DFT results

When a neutral Al-on-Cu antisite defect (site 4 of 4) in Cu4Ga3AlSe8 [P1] (32-atom supercell) is calculated with HSE06, the theoretical maximum bandgap in the neighbourhood of the Fermi energy is 1.257 eV and the theoretical E_LUMO − E_HOMO is 0.000 eV. We ran TASK on B on the Al site (site 2 of 5) in Ga3Al5P5Sb3 [Pmm2] (1 out of 10) and found that its theoretical maximum bandgap in the neighbourhood of the Fermi energy is 1.096 eV and its theoretical E_LUMO − E_HOMO is 1.096 eV. When Al on the Co site in CuCoSnS4 [Imma] (1 out of 4) is calculated with PBEsol, the theoretical maximum bandgap in the neighbourhood of the Fermi energy is 0.236 eV and the theoretical E_LUMO − E_HOMO is 0.236 eV. When layered LiNbO2 is calculated with r2SCAN0, the theoretical maximum bandgap in the neighbourhood of the Fermi energy is 3.280 eV and the theoretical E_LUMO − E_HOMO is 3.280 eV. We ran HSE06 on Lu on the Ta site in wolframite-type ScTaO4 (25% Lu-doped) and found that its theoretical maximum bandgap in the neighbourhood of the Fermi energy is 3.924 eV, its theoretical E_LUMO − E_HOMO is 1.117 eV, its total spin magnetic moment of the cell is 2 Bohr magnetons and its largest local spin magnetic moment μ_spin is 0.736 Bohr magnetons. We ran TASK on Sb on the Al site in MgAl2O4 [I41/amd] (1 out of 8) and found that its theoretical maximum bandgap in the neighbourhood of the Fermi energy is 2.910 eV and its theoretical E_LUMO − E_HOMO is 2.910 eV. Experiment gives InP (P63mc) a band gap of 1.42 eV (nanostructure, 300 K, photoluminescence). We ran vdW-DF2 on wurtzite InP [P63mc] and found that its theoretical maximum bandgap in the neighbourhood of the Fermi energy is 0.602 eV and its theoretical E_LUMO − E_HOMO is 0.602 eV. Measurements on WS2 (P63/mmc) find a band gap of 1.35 eV (2H, single crystal, 300 K, indirect, optical absorption). We ran vdW-DF-C09 on tungstenite (WS2) [P63/mmc] and found that its theoretical maximum bandgap in the neighbourhood of the Fermi energy is 0.863 eV and its theoretical E_LUMO − E_HOMO is 0.863 eV. In the lab, undoped BN (hexagonal (hBN), P63/mmc) shows an optical gap of 5.9 eV (electron energy loss spectroscopy). When Se on the B site in wurtzite BN (1 out of 24) is calculated with ωB97X, the theoretical maximum bandgap in the neighbourhood of the Fermi energy is 1.854 eV, the theoretical E_LUMO − E_HOMO is 0.000 eV, the total spin magnetic moment of the cell is 1 Bohr magnetons and the largest local spin magnetic moment μ_spin is 0.398 Bohr magnetons. When ordered GaP0.2Sb0.8 [I-4] is calculated with HSE12s, the theoretical maximum bandgap in the neighbourhood of the Fermi energy is 1.188 eV and the theoretical E_LUMO − E_HOMO is 1.188 eV. We ran HSE06 on a neutral Sn-on-Zn antisite defect in ZnGa2SnO6 [P-3m1] (40-atom supercell) and found that its theoretical maximum bandgap in the neighbourhood of the Fermi energy is 2.153 eV and its theoretical E_LUMO − E_HOMO is 0.000 eV. When Lu on the Gd site in M-GdTaO4 (1 out of 4) is calculated with SOGGA, the theoretical maximum bandgap in the neighbourhood of the Fermi energy is 3.555 eV and the theoretical E_LUMO − E_HOMO is 3.555 eV.